Crystal, Symmetry, Case, Functional, Remark, Optical dielectric constant, expt.
rubidium cobalt fluoride, "Pm-3m, no. 221", geometry: r2SCAN+U, DFT-PBEsol, on the structure from r²SCAN+U, 3.36, electronic permittivity 2.18 (infrared reflectivity fit)
Ca3ZrSi2O9, P21/c, -, B3LYP, -, 2.97, -
kyawthuite (bismuth antimonate), "C2/c, no. 15", -, DFT-r2SCAN, -, 4.95, -
rock-salt potassium fluoride, -, -, r2SCANh, -, 1.90, electronic permittivity 1.85